{"compound": "ScPb", "space_group": "Pnma", "method": "DFT-r2SCAN", "volumetric mass density [g cm⁻³]": 8.298, "mean NN distance [Å]": 2.941, "lattice parameter along the a axis [Å]": 8.050, "lattice parameter b [Å]": 4.230, "c [Å]": 5.928, "average distance from the Pb site to its 2 nearest neighbors [Å]": 2.974}
{"compound": "Pt6GaGe", "space_group": "I-42m", "system": "+1.6% biaxial strain in the (001) plane", "method": "DFT-HSE06", "V/N [A^3/atom]": 15.2}
{"compound": "bismuth disulfide", "space_group": "C2/m", "system": "+1.6% uniaxial strain along [001]", "expt.": "BiS2 (monoclinic high-pressure phase, C2/m): band gap = 1.1 eV (powder, UV-Vis-NIR spectroscopy)", "method": "OFR2", "computed energy band gap [eV]": 1.17}
{"compound": "Cd3CaO4", "space_group": "Cmmm", "method": "DFT-r2SCAN", "volumetric mass density [g cm⁻³]": 6.878, "mean NN distance [Å]": 2.364, "lattice parameter along the a axis [Å]": 6.676, "lattice parameter b [Å]": 9.470, "c [Å]": 3.371, "average distance from the Cd site to its 6 nearest neighbors [Å]": 2.371}